Within GGA-PBEsol, ZnAl2O4 spinel is found to have a theoretical minimum direct band gap of 3.926 eV.
Within PBEsol+D3(BJ), B2 AgMg [Pm-3m] is found to have a second-order elastic constant C44 of 66.41 GPa. As measured, it has a C44 of 51.7 GPa (beta', single crystal, 77 K).
Within WC, an atomically thin sheet of Br2 Fe1 is found to have a vacuum work function of 5.1 eV.
Within GGA-PBE, C3 N3 Nb1 Ti5 [P3m1] is found to have a volume per atom of 10 Å³/atom.
Within SevenNet-l3i5 (machine-learned potential), Lu1 Te2 [P4/nmm] is found to have a volume per atom of 28 Å³/atom.
Ga1 In1 S2 [R3m] was studied in PBE+D3(BJ), where its second-order elastic constant C13 equals 11.67 GPa, its second-order elastic constant C33 equals 37.19 GPa and its second-order elastic constant C44 equals 12.42 GPa.
S5 Ta2 [Pmm2] was studied in GGA-PBE (remark: doubtful: it includes the strain energy of another functional's geometry), where its ΔE_f equals -0.7 eV/atom.
Within r2SCAN+rVV10, C1 Ti1 [P63/mmc] (pressurized to 10 GPa) is found to have a theoretical E_g of 0.0 eV.
Within r2SCAN+SOC, Al2 As1 Ga3 Sb4 [R3m] is found to have a theoretical E_g of 0.0 eV.
Cr1 N3 Ta1 W1 [P-6] was studied in GGA-PBEsol, where its volume per atom equals 10 Å³/atom.
Nb4 Ru8 Ta1 Ti3 [P4mm] (pressurized to 16 GPa) was studied in PET-OMat-S (machine-learned potential), where its volume per atom equals 15 Å³/atom.
L12 Fe3Ni [Pm-3m] was studied in GGA-PBEsol, where its density of states within about 0.2 eV of the Fermi energy equals 1.416 states/eV per atom, its mean carrier speed at the Fermi energy equals 2.594 10⁵ m/s, its spin polarisation in the vicinity of the Fermi level equals 16.14 % and its maximum site-projected spin moment equals 1.814 μ_B.
Hf2NbTiO8 [P-42m] (-0.8% uniaxial strain along [001]) was studied in GGA-PBE, where its theoretical E_g equals 0.0 eV.
Within PET-OMAD-S (machine-learned potential), C1 Ge3 [P-4m2] is found to have a volume per atom of 17 Å³/atom.
B2 Ba1 O6 Zr1 [R-3] ((0001) biaxial strain, ε = -1%) was studied in GGA-PBEsol, where its a-axis length equals 5.118 Å, its unit-cell edge length c equals 17.11 Å, its volumetric mass density equals 4.444 g/cc, its average nearest-neighbor distance equals 1.582 Å, its minimum first-shell distance around O equals 1.375 Å and its largest O–ligand distance in the first coordination shell equals 1.375 Å.
Within GGA-PBE, Co1 Rh7 Ru6 [P3m1] ((0001) biaxial strain, ε = -2%) is found to have a density of states within about 0.4 eV of the Fermi energy of 1.176 states/eV per atom, a spin polarisation in the vicinity of the Fermi level of -0.66 %, a maximum site-projected spin moment of 1.500 μ_B, an energy difference ΔE with respect to the unstrained lattice of 21.43 meV atom⁻¹ and a mean in-plane stress (negative in compression) of -12.62 GPa.
Within HSE06@PBE, As1 Nb2 O10 Ta1 [Pm] (pressurized to 4 GPa) is found to have a theoretical minimum direct band gap of 2.442 eV.
Within GGA-PBE, Cu2 Ga1 In1 O4 [P-3m1] (+2.4% biaxial strain parallel to (0001), zero out-of-plane strain) is found to have an average nearest-neighbor distance of 1.940 Å, a minimum first-shell distance around Ga of 2.111 Å and a largest Ga–ligand distance in the first coordination shell of 2.111 Å.
MgCo2O3 [P3m1] was studied in AM05+U, where its total magnetic moment per atom equals 1.0 μ_B/atom.
Within PBE+D3, SnSi3C4 [P-43m] (-2.4% uniaxial strain along [111]) is found to have an energy difference ΔE with respect to the unstrained lattice of 9.482 meV atom⁻¹ and a stress along the uniaxial loading direction (positive for tension) of -10.92 GPa.
C2 Hf1 Zr1 [P4/mmm] (uniaxial [001] strain of +1%, laterally clamped) was studied in LDA, where its density of states within about 0.2 eV of the Fermi energy equals 0.147 states/eV per atom.
Cu4 K1 Se3 [P4/mmm] was studied in GGA-PBEsol, where its ΔE_f equals -0.4 eV/atom.
CrNiC2O6 [R-3] was studied in GGA-PBE, where its volumetric mass density equals 3.996 g/cc, its average nearest-neighbor distance equals 1.465 Å, its a-axis length equals 4.682 Å, its unit-cell edge length c equals 15.15 Å and its ⟨d⟩ from the Cr site to its 6 NNs equals 2.088 Å.
Within LDA, MgGeO2 [P4mm] (at 1.5 GPa) is found to have an electron band mass of 0.82 mₑ.
Within PW91, half-Heusler TiNiSn [F-43m] is found to have a VRH shear modulus G of 66.35 GPa, an E_Hill of 169.0 GPa, a second-order elastic constant C11 of 218.1 GPa, a second-order elastic constant C12 of 77.77 GPa and a second-order elastic constant C44 of 63.92 GPa. When TiNiSn (F-43m) is measured, the shear modulus is 67.5 GPa (half-Heusler, isotropic polycrystal, printed as c44, RUS) and the Young's modulus is 171.6 GPa (half-Heusler, polycrystal, hot-pressed, RUS).
Te2 Zr1 [P-3m1] was studied in LDA, where its density of states within about 0.2 eV of the Fermi energy equals 0.337 states/eV per atom and its mean carrier speed at the Fermi energy equals 5.577 10⁵ m/s.
W2Nb [Fmmm] was studied in GGA-PBE, where its volume per atom equals 17 Å³/atom.
Within LDA, h-BN [P63/mmc] (remark: doubtful) is found to have a harmonic average of the effective mass of holes over crystal directions of 0.899 mₑ.
wurtzite InP [P63mc] was studied in GFN1-xTB (tight binding), where its bulk modulus B equals 68 GPa. Measurements on InP (F-43m) find a bulk modulus of 73 GPa.
Within LDA, Al1 Sc3 Si1 [Pm-3m] is found to have a bulk modulus B of 68 GPa.
Co3Sn2S2 [R-3m] (+1% biaxial strain in the (0001) plane, other dimensions held) was studied in GGA-PBEsol, where its theoretical E_g equals 0.0 eV. Measurements on unstrained Co3Sn2S2 (R-3m) find a band gap of 0 eV (metallic, no gap).
Ba2ZrSnO6 [P4/mmm] was studied in rigid-ion Morse (force field), where its volume per atom equals 14 Å³/atom.